Within GGA-PBEsol, Nb2Ni in P63/mmc is found to have a computed band-gap energy of 0.0 eV.
Within WC, Na₂CuAg₃Cl₆ in C2 (-3.6% (100) biaxial strain) is found to have a computed band-gap energy of 1.1 eV.
Within mTASK, InSbS₃ in Pmn2₁ is found to have a computed band-gap energy of 1.5 eV.
Within HSE, WCo₃In₂ in P4/mmm is found to have a computed band-gap energy of 0.0 eV.
Al₃NPAs in Imm2 was studied in WC, where its computed band-gap energy equals 0.4 eV.
Ag₅Pd in P6̄2m (in the Ag₅In lattice) was studied in HSEsol, where its computed band-gap energy equals 0.0 eV.
Within GGA-PBEsol, Ga₂BAs₃ in Imm2 is found to have a computed band-gap energy of 0.5 eV.
ordered Cd₀.₆Hg₀.₄Se in R3m (-0.5% (101̄0) biaxial strain) was studied in HSE, where its computed band-gap energy equals 0.7 eV.
ordered Cd₀.₂₅Hg₀.₇₅Se in R3m (at 0.5 GPa) was studied in GGA-PBEsol, where its computed band-gap energy equals 0.0 eV.
Within SOGGA, In₄AlAs₂Bi₃ in Imm2 is found to have a computed band-gap energy of 0.0 eV.
Within DD-PBE0, titanite-type CaAlTaO₅ is found to have a computed band-gap energy of 6.6 eV.
Within HSE, NaPbTlBr₆ in P312 is found to have a computed band-gap energy of 2.0 eV.
In₂GeS in I4̄2d was studied in HISS, where its computed band-gap energy equals 1.0 eV.
Within B3PW91, BaSrCa2O2Te2 in P3m1 (+1.2% biaxial strain in the (0001) plane) is found to have a computed band-gap energy of 3.3 eV.
Within r2SCAN50, BiSBr (bismuth sulfobromide) in P6₃mc (in the BiSeBr lattice) is found to have a computed band-gap energy of 4.4 eV. Experimentally, unstrained BiSBr (Pnma) has an optical gap of 1.96 eV (optical absorption).
Within HSE, BeZnGe2N4 in I-4 is found to have a computed band-gap energy of 3.8 eV.
KNaAu2Te2 in Amm2 was studied in LDA, where its computed band-gap energy equals 1.3 eV.
chalcostibite CuSbS2 in Pnma (+2.4% uniaxial strain along [100]) was studied in HSE, where its computed band-gap energy equals 1.7 eV. Experimentally, CuSbS2 (Pnma) has a band gap of 1.5 eV (direct, p-type).
ScInW₂O₈ in P3̄m1 (at 6 GPa) was studied in LDA, where its computed band-gap energy equals 2.3 eV.
Ta2ZnGa3 in R-3m was studied in HSE12s+SOC, where its computed band-gap energy equals 0.0 eV.
Within WC+SOC, TaAu in Cmme is found to have a computed band-gap energy of 0.0 eV.
Within HSE, VCu₄ in C2/m (remark: not the ground state) is found to have a computed band-gap energy of 0.0 eV.
ScIrCu₆ in Fm3̄m was studied in PBEsol+SOC, where its computed band-gap energy equals 0.0 eV.
Within HSE, Ta₂PtPd in Amm2 (in the Zr₂PtPd lattice) is found to have a computed band-gap energy of 0.0 eV.
Within HSE06+D3, Zr₂PtS₆ in P3̄m1 (uniaxial ε_[11̄00] = +3%, ε⊥ = 0) is found to have a computed band-gap energy of 1.4 eV.
B20 ruthenium monosilicide (+3% axial strain in the [001] direction) was studied in rVV10 (remark: doubtful: the gap is so narrow that the bands may be crossed or inverted), where its computed band-gap energy equals 0.1 eV. Experimentally, unstrained RuSi (P213) has a band gap of 0.31 eV (activated resistivity).
MgGa2 in R-3m was studied in LDA, where its computed band-gap energy equals 0.0 eV.
Mg₃ZrTi₂N₆ in C2/m was studied in r²SCAN, where its computed band-gap energy equals 0.9 eV.
Within HSE, ordered In₀.₅Ga₀.₅P in P3m1 (-2.25% axial strain in the [11̄00] direction) is found to have a computed band-gap energy of 1.4 eV. In experiments on unstrained In0.5Ga0.5P (phase not stated), the band gap is 1.8 eV.
Within HSE, HfZr₂S₆ in C2/m is found to have a computed band-gap energy of 1.7 eV.
ScFeCo₂C in P4/mmm was studied in r²SCAN, where its computed band-gap energy equals 0.0 eV.
Within TPSS, In₂YSi₂ in I4/mmm is found to have a computed band-gap energy of 0.0 eV.